First-principles data

DFT (PBE) predicts that tetragonal CoGeRuSi (P4mm) has a volume of 13.1 Å³/atom.
SevenNet-0 (machine-learned potential) predicts that rutile niobium dioxide has a volume of 12.2 Å³/atom. When NbO2 (I41/a) is measured, the volume is 11.59 Å³/atom (diffraction).
DFT (PBEsol) gives monoclinic CN₅Nb₃Ta₃ (Cm) a volume of 10.5 Å³/atom.
DFT (PBEsol) gives hexagonal CrMoN₂ (P6₃/mmc) (remark: doubtful) a volume of 8.9 Å³/atom.
DFT (PBEsol) gives monoclinic NbS₄V (P2/m) a volume of 17.2 Å³/atom.
DFT (PBEsol) gives rhombohedral Ag₂CMg₂O (R3m) ((0001) biaxial strain, ε = +1.6%) a volume of 15.1 Å³/atom.
DFT (PBEsol) predicts that L12 TiZn₃ (Pm3̄m) has a volume of 14.4 Å³/atom. When it is measured, the volume is 15.20 Å³/atom (diffraction).
DFT (PBE) predicts that tetragonal HfO₆Pb₂Ti (P4mm) (space group Cm before optimization) has a volume of 13.9 Å³/atom.
WC gives cubic mercury(I) oxide (Hg₂O) (Pn3̄m) a volume of 22.7 Å³/atom.
PET-OMat-S (machine-learned potential) gives monoclinic As₃Cr₂Hg₄I₃ (Pm) ((100) biaxial strain, ε = -1.5%) a volume of 32.7 Å³/atom.
MACE-MPA-0 (machine-learned potential) gives GeBiSbTe4 (R3m) (-1% biaxial strain in the (0001) plane) a volume of 31.1 Å³/atom.
DFT (PBE) gives monoclinic CdHgMg₂Te₄ (Cm) ((010) biaxial strain, ε = +2%) a volume of 36.3 Å³/atom.
DFT (PBE) gives orthorhombic PdRh₂V₂ (Cmcm) a volume of 14.1 Å³/atom.
MACE-MPA-0 (machine-learned potential) predicts that rhombohedral Li₂NbO₆Ta (R3̄) (ε_[112̄0] = -3%, uniaxial) has a volume of 10.8 Å³/atom.
rigid-ion Morse (force field) gives cubic manganese chromite (MnCr₂O₄) (F4̄3m) ((001) biaxial strain, ε = +2%) a volume of 11.1 Å³/atom. Experiment gives unstrained MnCr2O4 (Fd-3m) a volume of 10.72 Å³/atom (diffraction).
DFT (PBEsol) gives tetragonal As₂Au₂Sr (P4/nmm) a volume of 21.6 Å³/atom.